Calculated properties

| Formula | Symmetry | Case | lab value | Method | Remark | Result |
|---|---|---|---|---|---|---|
| BaBiO3 | Pm-3m | at 4 GPa | BaBiO3 (C2/m) at ambient pressure: volume 16.51 Å³/atom (diffraction) | OFR2 | - | cell volume per atom 16 Å³/atom |
| Co4IrZr | F-43m | +1.5% uniaxial strain along [001] | - | LDA | - | cell volume per atom 12 Å³/atom |
| LiPbYb | P-6m2 | - | a = 4.918, c = 10.921 Å (293 K, diffraction) | r²SCAN | - | unit cell dimension a 4.885 angstrom; lattice parameter c 10.72 angstrom; density ρ 8.705 g/cm3; ⟨dNN⟩ 2.965 angstrom |
| acetic acid (C2H4O2) | Pna21 | - | - | rMS-RPBEl | - | computed Eg (direct) 5.527 eV |
| Co2Mg4SrY | Amm2 | - | - | MACE-MPA-0 (machine-learned potential) | without LO-TO splitting | highest optical phonon frequency at Γ 240 cm^-1 |
| CdPb4S3Se2 | I4/mmm | - | - | r²SCAN | - | effective mass of electrons 0.28 m0 |
| AlCd2LiSe4 | I-4 | - | - | HSE06 | - | effective mass of electrons 0.19 m0 |
| Br4Cs2F2Pb | I4/mmm | - | - | r²SCAN | - | E_form -1.8 eV/atom |
| Pb2SSe | P4/mmm | +0.75% biaxial strain in the (001) plane | - | TPSS | - | cell volume per atom 28 Å³/atom |
| CdO7Si2Zr | C2 | -3% uniaxial strain along [100] | - | PBEsol | - | cell volume per atom 12 Å³/atom |
| Cd5PRu6 | Immm | at 20 GPa | - | PBEsol+DMFT | - | computed bandgap energy 0.0 eV |
| CCr2Zn | R-3m | - | - | RPA@r²SCAN | - | E_form 0.0 eV/atom |